Simulation summary

CaO3Zr (P3m1, #156), under biaxial strain of +2% in the (0001) plane, other dimensions fixed by DFT-LDA → low-frequency dielectric constant 21.3; vs measured: unstrained CaO3Zr (orthorhombic perovskite, Pnma): static permittivity 30
AlGa3InP5 (R3m, #160), under biaxial strain of +2.25% in the (0001) plane, other dimensions fixed by r²SCAN → low-frequency dielectric constant 11.8
LiHS (Ama2), +6.75% shear strain between [001] and [010] by r²SCAN → low-frequency dielectric constant 5.4
GaInO3 (R3m, #160) by GGA-PBEsol → low-frequency dielectric constant 12.3
CuHfN2Na (P-4m2, #115) by GGA-PBEsol (remark: doubtful) → low-frequency dielectric constant 11.4
CaMg2As2 (P-3m1), +1.6% biaxial strain in the (0001) plane by GGA-PBEsol → low-frequency dielectric constant 16.3
GeO4Ti (Cmmm, #65), (001) plane strained biaxially by -1.6% by GGA-PBE (remark: doubtful) → low-frequency dielectric constant 83.4
double perovskite Ba2MoO6Zn, at p = 16 GPa by GGA-PBEsol → low-frequency dielectric constant 24.8
cubic perovskite F3RbZn, (110) plane strained biaxially by +1% by GGA-PBEsol → low-frequency dielectric constant 8.6
orthorhombic BaBr2 (Pnma, #62), at p = 4 GPa by GGA-PBEsol → low-frequency dielectric constant 8.4
As4BaCaMg4 (P2/m, #10) by GGA-PBEsol (remark: doubtful) → low-frequency dielectric constant 16.7
Al3BN4 (P-43m) by GGA-PBEsol → low-frequency dielectric constant 9.8
O4SiSn (Cmmm, #65), uniaxial ε_[001] = +1%, ε⊥ = 0 by GGA-PBE → low-frequency dielectric constant 14.8
α-quartz O2Si (P3_221, #154), uniaxial strain ∥ [0001]: +1.5% by GGA-PBEsol → low-frequency dielectric constant 4.6; vs measured: unstrained O2Si (quartz, P3121): static permittivity 4.68 (single crystal)
Cl2INa3 (P-3m1, #164), under biaxial strain of +2.4% in the (0001) plane, other dimensions fixed by GGA-PBE → low-frequency dielectric constant 9.0
PtS4Sn (C2/m, #12), (001) plane strained biaxially by -1.5% by PBE+D3(BJ) → low-frequency dielectric constant 15.9